Calculated properties

BaZnO2 (space group Cmcm), under an applied pressure of 5 GPa by PET-OMat-S (machine-learned potential) -> mean atomic volume 15.4 Å³/atom [experiment: BaZnO2 (P3121) at ambient pressure: volume 16.84 Å³/atom (diffraction)]
CaYCuAl (space group F-43m) by PET-OMat-S (machine-learned potential) -> mean atomic volume 23.3 Å³/atom
WRu2Ga (space group P4/mmm) by r²SCAN+D3(BJ)-ATM+SOC -> mean atomic volume 14.0 Å³/atom
In4SiO8 (space group C2/m) by SG4 -> mean atomic volume 12.9 Å³/atom
Ca2LaNbO6 (space group C2/m) by DFT-PBEsol -> mean atomic volume 14.0 Å³/atom
Li2MgZnAs2 (space group P-4m2), (1,1) superlattice by PET-OMat-S (machine-learned potential) -> mean atomic volume 18.8 Å³/atom
Cr2Co (space group Fd-3m), -1.5% biaxial strain in the (111) plane by MEAM (force field) -> mean atomic volume 12.4 Å³/atom
alpha-MgH2 by DFT (LDA) -> mean atomic volume 9.7 Å³/atom [experiment: volume 10.27 Å³/atom (diffraction)]
In2Ga2AsP3 (space group Pmm2) by DFT-PBEsol -> mean atomic volume 23.3 Å³/atom
KRb3F8 (space group Immm) by r²SCAN+D3(BJ)-ATM -> mean atomic volume 17.9 Å³/atom
ScRbO2 (space group P6_3/mmc) by PBEsol+U -> mean atomic volume 16.2 Å³/atom [experiment: volume 14.63 Å³/atom (diffraction)]
NbS (space group P-6m2) by rev-vdW-DF2 -> mean atomic volume 15.8 Å³/atom [experiment: volume 15.55 Å³/atom (diffraction)]
CrMn2Ni (space group Fm-3m), +1.2% biaxial strain in the (001) plane by PET-OMat-S (machine-learned potential) -> mean atomic volume 12.4 Å³/atom
Be3ZnSe4 (space group P-43m), +1.5% equibiaxial strain in (110) by r²SCAN+D4 -> mean atomic volume 18.8 Å³/atom
RbNa5P2 (space group P3m1) by PET-OMat-S (machine-learned potential) -> mean atomic volume 27.8 Å³/atom
SnAu2Sb (space group Pm) by DFT-PBEsol -> mean atomic volume 21.7 Å³/atom